First-principles data

According to PBE, NaLiNb₂O₆ (R3, #146) has a calculated band gap of 3.25 eV.
According to PBE, rhombohedral tungsten(IV) sulfide has a calculated band gap of 0.90 eV. Experiment gives it an optical gap of 2.07 eV (3R).
At the LDA level, Ba₅SrPbSnO₂ (P4/mmm, #123) shows a calculated band gap of 0.00 eV.
At the B3LYP level, Sc₂AlN₃ (C2/m, #12) shows a calculated band gap of 2.00 eV.
At the HSE06 level, orthorhombic cobalt ditelluride shows a calculated band gap of 0.00 eV. In experiments on CoTe2 (Pnnm), the band gap is 0 eV (a metal, no gap).
At the HSE06@PBE level, the (10-10) surface of wurtzite ZnS (P63mc) (9.8 Å film) shows a calculated band gap of 3.51 eV. In the lab, bulk ZnS (2H, P63mc) shows a band gap of 3.91 eV (2 K, gap at Gamma).
According to PBE+rVV10L, the (112̄0) hexagonal-diamond germanium surface (film thickness: 4.0 Å, termination: H) has a calculated band gap of 2.69 eV.
At the r2SCAN level, Pb₃CdSeSTe₂ (P1, #1) shows a calculated band gap of 0.84 eV.
At the PBEsol level, the (110) TiSnS₄ surface (Imma, #74) (t_film = 5.0 Å) shows a calculated band gap of 0.70 eV.
According to LDA, ScInN2 (C2/m) has a calculated band gap of 1.35 eV.
According to r2SCAN, Hf₂CoPt₃Si₄ (Cm, #8) has a calculated band gap of 0.00 eV.
At the LDA level, a (010) film of TaWSi4 (about 8 Å thick ({001} on the underlying tetragonal axes), with As for the outermost Si) shows a calculated band gap of 0.00 eV.
At the HSE06 level, a sheet of PtSSe shows a calculated band gap of 2.30 eV.
At the r2SCAN level, the (110) surface of antifluorite Li2Se (Fm-3m) (12.8 Å film) shows a calculated band gap of 3.71 eV.
According to HSE06, the (11-20) surface of Al2PSb (R3m) (8.2 Å film) has a calculated band gap of 1.49 eV.
According to RPBE, the (010) surface of W3Ge2Si4 (C2/m) (9.2 Å film) has a calculated band gap of 0.00 eV.